DFT results

We ran rVV10 on PtS3SnTe (#8) (remark: doubtful: it relaxed to a cell whose proportions differ from the given one's by over 8%) and found that its V/N is 23.2 A^3/atom. When ordered Mg0.75Hg0.25S (#65) (+1.8% shear strain between [100] and [010]) is calculated with HISS, the minimum optical phonon frequency ω_min at the Γ point (imaginary modes negative) is 61.42 cm⁻¹. We ran DFT-LDA on CuGeRh2 (#225) and found that its formation energy from the elements is -0.39 eV/atom. When Cd2Ir (#225) is calculated with r2SCAN meta-GGA, the formation energy from the elements is 0.25 eV/atom. When Ca5NbO6 (#12) is calculated with SevenNet-l3i5 (machine-learned potential) (remark: without LO-TO splitting), the ω_max(Γ) is 431 cm⁻¹. We ran HSE06 hybrid DFT on B2FeMn (#38) (+1.5% biaxial strain in the (001) plane) and found that its magnetization M is 1.29 Bohr magnetons per atom. Experimentally, unstrained B2FeMn (alloy, Pnma) has a saturation moment per atom of 0.6816 μB (magnetometry). We ran r²SCAN+D3(BJ) on Al2As3In4Sb3 (#156) (remark: doubtful: it includes the strain energy of another functional's geometry) and found that its formation energy from the elements is -0.28 eV/atom. We ran PBEsol+DMFT on Br6VZr (#162) (at 4.5 GPa) and found that its largest lasting magnetic moment of any d shell in the paramagnetic regime is 2.883 Bohr magnetons and its max. instantaneous d moment is 3.034 Bohr magnetons. When Pt4RuTa (#216) is calculated with PBEsol+DMFT, the largest lasting magnetic moment of any d shell in the paramagnetic regime is 0.742 Bohr magnetons, the max. instantaneous d moment is 1.706 Bohr magnetons and the effective mass enhancement is 1.583. When W2IrNi (Pmm2) (+3% uniaxial strain along [100]) is calculated with r2SCAN meta-GGA (remark: without LO-TO splitting), the ω_max(Γ) is 226 cm⁻¹. We ran r2SCAN meta-GGA on O5SbTa (#85) and found that its minimum optical phonon frequency ω_min at the Γ point (imaginary modes negative) is 63.91 cm⁻¹, its direction-averaged optical dielectric constant is 4.341 and its long-wavelength refractive index n∞ averaged over polarisation directions is 2.083. When AlRbSe2 (#140) is calculated with GGA-PBEsol, the long-wavelength refractive index n∞ averaged over polarisation directions is 2.220 and the birefringence (ne − no) is 0.202. When SrTiSb (I4/mmm) (-0.5% biaxial strain in the (110) plane) is calculated with HSE06 hybrid DFT, the density of states within about 0.2 eV of the Fermi energy is 0.616 states/eV per atom, the strain energy per atom is 0.463 meV per atom and the mean in-plane stress σ∥ (positive = tensile) is -0.559 GPa. We ran r2SCAN meta-GGA on Al4GaInSb6 (#156) (remark: without LO-TO splitting) and found that its ω_max(Γ) is 328 cm⁻¹. We ran GGA-PBEsol on BaGaH5 (F-43m) and found that its V/N is 11.4 A^3/atom. When MnFe2Si (Fm-3m) is calculated with HSE06 hybrid DFT (remark: doubtful), the minimum optical phonon frequency ω_min at the Γ point (imaginary modes negative) is -328.8 cm⁻¹. When In3Al2P2Sb3 (R3m) is calculated with DFT-LDA, the V/N is 27.9 A^3/atom. We ran GGA-PBEsol on Mg5Pd3ScZn3 (#44) and found that its formation energy from the elements is -0.43 eV/atom. We ran HSE06 hybrid DFT on MoIr4Al5 (P4/mmm) and found that its V/N is 13.6 A^3/atom. When FHg (#139) (at 8 GPa) is calculated with HSE06+D3, the minimum optical phonon frequency ω_min at the Γ point (imaginary modes negative) is 41.39 cm⁻¹. We ran PET-OMAD-S (machine-learned potential) on As2Ga2InN (#44) and found that its minimum optical phonon frequency ω_min at the Γ point (imaginary modes negative) is 54.59 cm⁻¹. When MoPtRh (#107) is calculated with r2SCAN meta-GGA, the calculated band gap is 0.00 eV. When HfZrGe2O8 (I-4m2) (+1.6% biaxial strain in the (100) plane, other dimensions held) is calculated with r2SCAN meta-GGA, the mean nearest-neighbor separation is 1.820 Å, the shortest center-to-vertex distance in the Ge coordination polyhedron is 1.756 Å and the longest center-to-vertex distance in the Ge coordination polyhedron is 1.760 Å. When CdLiNaO2 (#12) (+2.25% biaxial strain in the (001) plane, other dimensions held) is calculated with r2SCAN meta-GGA, the minimum optical phonon frequency ω_min at the Γ point (imaginary modes negative) is 51.68 cm⁻¹.